DFT results

1. GaAlPSb in Pmm2: HSE06@PBE calculated E_g^dir 0.977 eV
2. BaSr2Ru3O9 in Cmmm: PBE d_max from Sr to its first coordination shell 2.838 Å
3. ScAlGaN3 in Cm: LDA (remark: doubtful) harmonic average of the effective mass of holes over crystal directions 2.339 m₀
4. CaCd2P2 in P-3m1, under uniaxial strain of -0.8% in the [11-20] direction: PBEsol cell length a 4.251 Å, cell length c 6.944 Å, mass per unit volume 5.021 g/cm³, average nearest-neighbor distance ⟨d_NN⟩ 2.664 Å, shortest center-to-vertex distance in the Cd coordination polyhedron 2.593 Å, d_max from Cd to its first coordination shell 3.108 Å [experiment: unstrained CaCd2P2 (CaAl2Si2 type, P-3m1): density = 4.87 g/cm³ (X-ray density, X-ray diffraction); unstrained CaCd2P2 (P-3m1): a = 4.277, c = 7.031 Å (diffraction)]
5. HgCr2S4 in Fd-3m, -3% uniaxial strain along [001]: PBEsol mean atomic volume 18.6 Å³/atom
6. Hg2SeTe in P-4m2: PET-OMat-S+D3(BJ) (machine-learned potential) mean atomic volume 32.3 Å³/atom
7. Zr2TaNbN4 in Pmm2: PBEsol near-Fermi-level density of states (DOS, window half-width ≈ 0.2 eV) 0.321 states/eV per atom
8. AlB3N4 in P-4m2, +1.5% (110) biaxial strain: PBE0@PBE calculated E_g^dir 5.535 eV